Computed values

Within DFT (PBEsol), Ti4Mn2Rh4Au2Al3Ga in Fmm2 (+1.5% uniaxial strain along [010]) is found to have a DOS within ~0.4 eV of E<sub>F</sub> of 0.453 states/eV per atom, a strain energy E<sub>s</sub> of 1.844 meV/atom and a σ<sub>uniaxial</sub> (tensile > 0) of 2.802 GPa.

NiRu<sub>3</sub>W<sub>2</sub> in Cm, No. 8 (ε<sub>biax</sub> = -2.4% in the (100) plane) was studied in HSE06 hybrid DFT, where its computed bandgap equals 0.0 eV.

GaPdNb<sub>6</sub> in R-3, No. 148 was studied in DFT (PBEsol), where its average volume per atom equals 17 Å3/atom.

SnIn<sub>2</sub>Ti<sub>5</sub> in I4/mmm, No. 139 was studied in r2SCAN meta-GGA, where its formation enthalpy equals -0.3 eV per atom.

CuPt<sub>6</sub>Fe in I4/mmm, No. 139 was studied in PBEsol+DMFT, where its max. long-lived d moment (PM state) equals 2.869 μ_B and its largest instantaneous d-shell magnetic moment equals 3.035 μ_B.

CdLi<sub>2</sub>GeS<sub>3</sub>Se in Cm, No. 8 was studied in HSE06 hybrid DFT, where its bulk modulus B equals 42 GPa.

Within HSE06 hybrid DFT, PbRbCl<sub>3</sub> in R-3, No. 148 (ε<sub>biax</sub> = +1.6% in the (11-20) plane) is found to have a lattice constant c of 21.75 Å, a D<sub>calc</sub> of 3.515 g/cc, a mean nearest-neighbour (NN) spacing of 2.924 Å, a distance from rubidium to the closest atom in its first coordination shell of 3.273 Å, a longest Rb bond length in the first coordination shell of 3.416 Å and an out-of-plane strain ε<sub>⊥</sub> for the (11-20) orientation of -1.898 %.

C<sub>12</sub>H<sub>12</sub>CrO<sub>6</sub> in R3, No. 146 (1.5 GPa) was studied in rVV10, where its lowest ω<sub>opt</sub>(Γ) (< 0 if imaginary) equals 81.59 cm⁻¹.

AuSr<sub>2</sub>P in R3m, No. 160 was studied in r2SCAN meta-GGA, where its bulk modulus B equals 33 GPa.

Fe5CoRh2 in P42/mmc was studied in MACE-MPA-0 (machine-learned potential), where its Voigt–Reuss–Hill shear modulus equals 85.75 GPa, its Young's modulus (Voigt–Reuss–Hill average) equals 225.4 GPa, its maximum zone-centre vibrational frequency of the computational cell equals 274.4 cm⁻¹, its E − E(I4/mmm ordering) equals -11.24 meV/atom, its ν<sub>H</sub> equals 0.314 and its isotropic aggregate V<sub>P</sub> equals 5.978 km/s.

Au<sub>2</sub>PSe in R-3m, No. 166 was studied in DFT (PBEsol), where its average volume per atom equals 18 Å3/atom.

Cd2SnGeP3As in P1 was studied in r2SCAN meta-GGA, where its a-axis lattice constant equals 5.882 Å, its cell parameter along the b axis equals 5.915 Å, its lattice constant c equals 7.021 Å, its D<sub>calc</sub> equals 4.918 g/cc and its mean nearest-neighbour (NN) spacing equals 2.432 Å.

CrOBrCl<sub>3</sub> in P1, No. 1 (in the MoOBrCl<sub>3</sub> lattice) was studied in MVS, where its DOS within ~0.4 eV of E<sub>F</sub> equals 0.362 states/eV per atom, its electron spin polarization in an energy window around E<sub>F</sub> equals 58.27 % and its maximum spin magnetic moment on a single atom equals 0.698 μ_B.

Within MACE-MPA-0 (machine-learned potential), Al<sub>2</sub>CuPd<sub>6</sub> in Fmmm, No. 69 is found to have an average volume per atom of 15 Å3/atom.

TiSnBa<sub>2</sub>O<sub>6</sub> in Fm-3m, No. 225 (-1.5% uniaxial strain parallel to [110]) was studied in rigid-ion Morse (force field), where its average volume per atom equals 13 Å3/atom.

Within r2SCAN+D3(BJ), C<sub>8</sub>H<sub>6</sub>N<sub>2</sub>S<sub>6</sub> in P2<sub>1</sub>/c, No. 14 (0.5 GPa) is found to have a m<sub>e</sub>* of 0.67 m_e.

LiO in Fm-3m, No. 225 was studied in PBEsol+D3(BJ) (remark: doubtful: it includes the strain energy of another functional's geometry), where its formation enthalpy equals -1.0 eV per atom. In the lab, Li2O2 (P63/mmc) shows a formation enthalpy of -636 kJ/mol (298 K).

Al3GaP4S12Se4 in P1 was studied in HSE06 hybrid DFT, where its computed bandgap equals 3.1 eV.

Within optPBE-vdW, NiZrGe in P4/nmm, No. 129 (15 GPa) is found to have a DOS within ~0.2 eV of E<sub>F</sub> of 0.477 states/eV per atom.

Within DFT (PBEsol), TlHgRbCl<sub>6</sub> in P312, No. 149 is found to have an elastic tensor component C<sub>33</sub> of 12.54 GPa, an elastic tensor component C<sub>44</sub> of 5.76 GPa, a ν<sub>H</sub> of 0.367, an isotropic aggregate V<sub>P</sub> of 2.244 km/s, a polycrystalline shear wave velocity of 1.029 km/s and an elastic Debye temperature θ<sub>D</sub> of 108.5 K.

Within DFT (PBEsol), PbSnGe<sub>2</sub> in Cc, No. 9 is found to have a formation enthalpy of 0.2 eV per atom.

Within DFT (PBEsol), matlockite-type BaFI is found to have an average volume per atom of 28 Å3/atom. Experiment gives it a volume of 28.74 Å³/atom (diffraction).

Within HSE06 hybrid DFT, MoWFe2As4 in Pm is found to have an average volume per atom of 16 Å3/atom.

Within r2SCAN+rVV10, ordered Cd<sub>0.125</sub>Mg<sub>0.375</sub>Zn<sub>0.5</sub>Se in P3m1, No. 156 is found to have a formation enthalpy of -1.0 eV per atom.